compound; symmetry; case; theory; remark; result; expt.
WTaS4; P-3m1; -; PBE+D3(BJ); -; lowest optical-branch frequency at the BZ center (negative for an imaginary mode) 16.20 cm-1; -
Si2C3; R3m; at 6 GPa; DFT (PBEsol); -; calculated band gap 0.0 eV; -
Zn3PbSn2P6; P-4m2, No. 115; -; SevenNet-l3i5 (machine-learned potential); -; c44 33.50 GPa; -
tetragonal NaNbO3; P4/mbm; -; r2SCAN meta-GGA; doubtful: it includes the strain energy of another functional's geometry; ΔHf -2.6 eV/atom; NaNbO3 (orthorhombic perovskite, Pbcm): formation enthalpy -1299 kJ/mol (powder, 298 K, oxide melt solution calorimetry with thermochemical cycle)
pyrochlore lutetium dititanate; Fd-3m, No. 227; -; DFT (PBE); -; atomic volume 12 Å3/atom; -
tetragonal zirconium(IV) oxide; -; -1.2% [001] uniaxial strain; rigid-ion Morse (force field); "doubtful: this method may have relaxed the cell to another structure than the given one; without LO-TO splitting"; highest Γ-point phonon frequency 748 cm-1; unstrained ZrO2 (tetragonal, P42/nmc): highest zone-centre phonon 648 cm⁻¹ (powder, Raman spectroscopy)
MgZnO2; P3m1, No. 156; -; HSE06@PBE; -; calculated minimum direct band gap 3.300 eV; MgZnO2 (alloy, P63mc): band gap 4.5 eV (film)
Cu3PSb; P-6m2; -; PBE+D3; -; atomic volume 19 Å3/atom; -
LiSbTe2; R-3m, No. 166; -; PET-MAD-S 1.6 (machine-learned potential); -; lowest optical-branch frequency at the BZ center (negative for an imaginary mode) 14.69 cm-1; -
Hg2Cd3S2Se3; R3m, No. 160; -; Stillinger-Weber (force field); -; atomic volume 27 Å3/atom; -
C40 HfSn2; -; +2.4% biaxial strain parallel to (0001), zero out-of-plane strain; DFT (PBEsol); -; "DOS within ~0.2 eV of EF 0.434 states/eV per atom; direction-averaged in-plane stress σip (positive for tension) 5.200 GPa"; -
HfZrS3Se; P3m1, No. 156; +1% [0001] uniaxial strain; DFT-LDA; doubtful: the gap is so narrow that the bands may be inverted; hole effective mass (harmonic mean over directions) 0.275 m₀; -
CuAu-ordered Ga2AsP; -; (001) plane strained biaxially by +2%; GW (G0W0 from PBE); -; calculated band gap 1.0 eV; unstrained Ga2AsP (alloy, F-43m): band gap 2.0 eV (300 K)
FePTe3; -; sheet, +4% uniaxial strain in its plane, at right angles to a shortest lattice vector, other dimensions held; WC; -; "DOS within ~0.2 eV of EF 0.830 states/eV per atom; energy relative to the unstrained structure 11.49 meV atom⁻¹; 2D uniaxial stress σ (positive in tension) 2.236 N/m"; -
body-centered tetragonal elemental tin; I4/mmm, No. 139; (110) plane strained biaxially by +1.2%; PET-OMat-S (machine-learned potential); -; "energy relative to the unstrained structure 0.932 meV atom⁻¹; direction-averaged in-plane stress σip (positive for tension) 0.423 GPa"; -
double perovskite barium yttrium tantalate; Fm-3m, No. 225; -; DFT (PBE); -; atomic volume 15 Å3/atom; -